First-principles data

[vdW-DF-cx] indium tin telluride (In₂Sn₂Te₃) (No. 166): cell volume per atom = 30.8 Å³/atom
[r2SCAN] magnesium mercury sulfide (Mg₅HgS₆) (No. 15): cell volume per atom = 18.2 Å³/atom
[r²SCAN+rVV10] Ag₂In₂Te₃S (No. 5): cell volume per atom = 30.8 Å³/atom
[r²SCAN+rVV10] Pt-In compound PtIn (No. 221): cell volume per atom = 17.4 Å³/atom
[r2SCAN] platinum tin sulfide (Pt₁₆Sn₁₆S₁₅) (No. 1): cell volume per atom = 19.8 Å³/atom
[r²SCAN+U] copper palladium platinum oxide (CuPdPt₂O₇) (No. 65): cell volume per atom = 12.2 Å³/atom
[PBEsol] La-Y compound La₂Y (No. 139): cell volume per atom = 33.3 Å³/atom
[PBEsol] Nb₄SeS₃ (No. 187): cell volume per atom = 15.7 Å³/atom
[r2SCAN] Cd2Nb2O7 (Fd-3m): cell volume per atom = 12.7 Å³/atom; vs experimental value: volume = 12.67 Å³/atom (diffraction)
[HSE06] magnesium zinc vanadium oxide (Mg₂Zn₇V₆O₂₄) (No. 82): cell volume per atom = 11.5 Å³/atom
[r2SCAN] post-perovskite CaPtO₃: cell volume per atom = 11.4 Å³/atom; vs experimental value: volume = 11.40 Å³/atom (diffraction)
[r²SCAN+D4] HfPo (No. 129): cell volume per atom = 27.8 Å³/atom; vs experimental value: HfPo (P63/mmc): volume = 23.95 Å³/atom (diffraction)
[r²SCAN+rVV10] ScAsSe₃ (No. 176): cell volume per atom = 27.3 Å³/atom
[r2SCAN] DyErNi₃P₃O (No. 129): cell volume per atom = 14.1 Å³/atom
[r2SCAN] cubic perovskite NdAlO3 (Pm-3m): cell volume per atom = 10.5 Å³/atom; vs experimental value: NdAlO3 (R-3c): volume = 10.69 Å³/atom (diffraction)
[HSE06] TiGeO4 (I41md): cell volume per atom = 9.8 Å³/atom